At the LDA level, C11b niobium disilicide (-0.5% biaxial strain in the (001) plane) shows a softest optical mode frequency at q = 0 (negative if unstable) of 273.7 cm-1.
At the r2SCAN level, beta′-ZnAg (space group Pm-3m, cubic) shows a near-Fermi-level density of states (DOS, window half-width ≈ 0.2 eV) of 0.233 states/eV per atom, an average band velocity magnitude at E<sub>F</sub> of 14.70 10⁵ m/s, a VRH shear modulus G of 28.29 GPa, an E<sub>Hill</sub> of 78.10 GPa, a single-crystal elastic constant C11 of 118.3 GPa and a single-crystal elastic constant C12 of 104.0 GPa. As measured, it has a C11 of 101.9 GPa (ultrasonic pulse-echo data of Matsuo 1980).
At the PET-OMat-S (machine-learned potential) level, Ga4Al3N7 (space group R3m) shows a softest optical mode frequency at q = 0 (negative if unstable) of 71.23 cm-1.
At the LDA level, CsRb (space group P4/mmm) shows a near-Fermi-level density of states (DOS, window half-width ≈ 0.2 eV) of 0.996 states/eV per atom and an average band velocity magnitude at E<sub>F</sub> of 4.520 10⁵ m/s.
At the r2SCAN level, lacunar spinel Mo<sub>4</sub>AlS<sub>8</sub> (space group F-43m, cubic) shows a unit cell dimension a of 9.778 Å, a density of 4.741 g/cm^3, an average nearest-neighbor distance of 2.311 Å, a minimum first-shell coordination distance d<sub>min</sub> of S of 2.266 Å and a longest center-to-vertex distance in the S coordination polyhedron of 2.339 Å. As measured, it has a = 9.719 Å (diffraction).
According to PBE+D3, hexagonal GeSi<sub>4</sub>C<sub>7</sub> (space group P-6, hexagonal) (+1.5% shear strain between [11-20] and [1-100]) (remark: doubtful: the gap is so narrow that the bands may be inverted) has a hole effective mass m<sub>h</sub>* harmonically averaged over directions of 0.135 mₑ.
According to PBEsol, GeZr3O8 (space group C222) has an electron effective mass of 1.57 mₑ.
At the r2SCAN level, hcp elemental ruthenium (at 8 GPa) shows a mean atomic volume of 13 Å³/atom. Measurements on Ru (P63/mmc) at ambient pressure find a volume of 13.57 Å³/atom (diffraction).
According to PET-OMat-S (machine-learned potential), rhombohedral Li<sub>2</sub>MgSiGe<sub>2</sub> (space group R3m, rhombohedral) has a softest optical mode frequency at q = 0 (negative if unstable) of 60.72 cm-1.
According to LAK, trigonal ordered Si<sub>0.5</sub>Ge<sub>0.5</sub> (space group P3m1, trigonal) (+3.6% biaxial strain in the (0001) plane, other dimensions held) has an E(ε) − E(0) of 35.09 meV per atom and a mean in-plane normal stress in the tension-positive convention of 6.481 GPa.
According to PBEsol, Co (space group Fm-3m) (+1% biaxial strain in the (110) plane) has a total magnetic moment per atom of 1.7 μB per atom. In experiments on unstrained Co (fcc, Fm-3m), the saturation moment per atom is 1.7 μB (bulk phase value).
According to PBEsol, cubic Ca<sub>2</sub>Ta<sub>2</sub>O<sub>7</sub> (calcium pyrotantalate) (space group Fd-3m, cubic) (+1.5% biaxial strain in the (111) plane, other dimensions held) has an electron effective mass of 0.72 mₑ.
According to PBEsol, Ni3CuIn2 (space group P-6m2) (at 12 GPa) has a mean atomic volume of 13 Å³/atom.
According to PBEsol, cubic GeS (germanium(II) sulfide) (space group Fm-3m, cubic) (on the lattice of GeSe) has a v<sub>L</sub> (polycrystal) of 4.906 km s⁻¹, a S-wave velocity of the polycrystalline material of 3.172 km s⁻¹ and an elastic Debye temperature θ<sub>D</sub> of 372.6 K.
At the PBE level, orthorhombic Ba<sub>2</sub>ScNbO<sub>6</sub> (space group Pmm2, orthorhombic) (remark: doubtful: it includes the strain energy of another functional's geometry) shows a heat of formation of -3.1 eV/atom.
According to LDA, tetragonal RbZn<sub>4</sub>As<sub>3</sub> (space group P4/mmm, tetragonal) (+0.75% biaxial strain in the (001) plane) has a mean atomic volume of 21 Å³/atom. In the lab, unstrained RbZn4As3 (P4/mmm) shows a volume of 22.52 Å³/atom (200 K, diffraction).
At the HSE06@PBE level, K2PbO3 (space group Cmcm) shows a computed electronic band gap of 2.7 eV.
According to PBE+D3(BJ), MoSSe (space group P-6m2) (-2.4% biaxial strain in the (0001) plane) (remark: without LO-TO splitting) has a maximum zone-center phonon frequency (no LO-TO splitting) of 467 cm-1. In the lab, MoSSe (P3m1) shows a highest zone-centre phonon of 442 cm⁻¹ (film, 1 layer, 10 K, Raman).
According to HSE03, rutile manganous fluoride (remark: not the ground state) has a computed electronic band gap of 3.4 eV. Experimentally, it has a band gap of 9.0 eV (rutile).
At the SevenNet-l3i5 (machine-learned potential) level, monoclinic In<sub>4</sub>Ga<sub>4</sub>P<sub>5</sub>As<sub>3</sub> (space group Cm, monoclinic) (+1.6% uniaxial strain along [010]) shows an E(ε) − E(0) of 1.741 meV per atom and a uniaxial stress (tension positive) of 1.415 GPa.
According to PBE, ScAlGa2N4 (space group Pm) has a softest optical mode frequency at q = 0 (negative if unstable) of 141.2 cm-1 and an ε<sub>∞</sub> (isotropic average) of 5.896.
At the LDA level, MnNiSSe (space group Pmc21) (+1% uniaxial strain along [100], other dimensions held) shows a total magnetic moment per atom of 0.8 μB per atom.
According to PET-OMat-S (machine-learned potential), cubic MnGe (manganese monogermanide) (space group P2<sub>1</sub>3, cubic) has a heat of formation of -0.2 eV/atom.
According to LDA, Pd8Ge3Si (space group Pmm2) has a mean atomic volume of 14 Å³/atom.